First-principles data

Experimentally, unstrained LiO (P63/mmc) has an optical gap of 3.0 eV (powder, 295 K, UV/Vis diffuse reflectance). Calculations on hexagonal LiO (P63/mmc, #194) (-4.5% isotropic strain within the (10-10) plane) with ωB97X yield a computed lowest direct band-gap energy E_dir of 10.54 eV, an energy relative to the unstrained structure of 25.35 meV/atom and a mean in-plane stress σ_∥ (positive = tensile) of -9.927 GPa.
With hybrid DFT (HSE06), we obtain for rhombohedral Hg3Zn4Te7 (R3m, #160) (-4.5% isotropic strain within the (0001) plane) a computed lowest direct band-gap energy E_dir of 0.519 eV.
With GW (G0W0@r2SCAN), we obtain for KInF3 (R3) a computed lowest direct band-gap energy E_dir of 6.511 eV.
With RS-DDH, we obtain for triclinic C13H12N2O2 (P-1, #2) (+1.6% isotropic strain within the (001) plane) a computed lowest direct band-gap energy E_dir of 5.487 eV.
With hybrid DFT (HSE06), we obtain for orthorhombic Ba3SiBr2 (Immm, #71) a computed lowest direct band-gap energy E_dir of 0.360 eV.
Calculations on tetragonal TlPbBr3 (I4/mcm, #140) with hybrid DFT (HSE06) yield a computed lowest direct band-gap energy E_dir of 2.676 eV and an energy per atom referenced to the Pnma structure of 29.60 meV/atom.
Calculations on monoclinic Ba2Sr2SnGeS8 (Pm, #6) with hybrid DFT (HSE06) yield a computed lowest direct band-gap energy E_dir of 3.538 eV.
Measurements on HgCl2 (Pnma) find a band gap of 4.4 eV. With HSE06@PBE, we obtain for orthorhombic HgCl2 (Cmc21, #36) a computed lowest direct band-gap energy E_dir of 4.208 eV.
With hybrid DFT (HSE06), we obtain for ScNiO3 (Pnma) (spins alternating (001) planes) a computed lowest direct band-gap energy E_dir of 1.810 eV and a largest on-site spin moment of 0.835 Bohr magnetons.
Calculations on tetragonal CdHgSi2P4 (I-4, #82) with HISS yield a computed lowest direct band-gap energy E_dir of 2.271 eV and a hole conductivity effective mass (directional harmonic mean) of 0.310 m0.
Calculations on monoclinic FePSe (P21/c, #14) (uniaxially strained by +1.5% along [001], zero transverse strain) with hybrid DFT (HSE06) yield a computed lowest direct band-gap energy E_dir of 1.324 eV, a hole conductivity effective mass (directional harmonic mean) of 1.213 m0, an energy relative to the unstrained structure of 3.587 meV/atom and a σ (uniaxial, tension positive) of 5.493 GPa.
Experimentally, HfSe2 (P-3m1) has a smallest direct gap of 2.02 eV (1T, reflectivity). With DFT (LDA), we obtain for 1T-HfSe2 (P-3m1) (remark: doubtful: the gap is so narrow that the bands may be crossed or inverted) a computed lowest direct band-gap energy E_dir of 1.183 eV.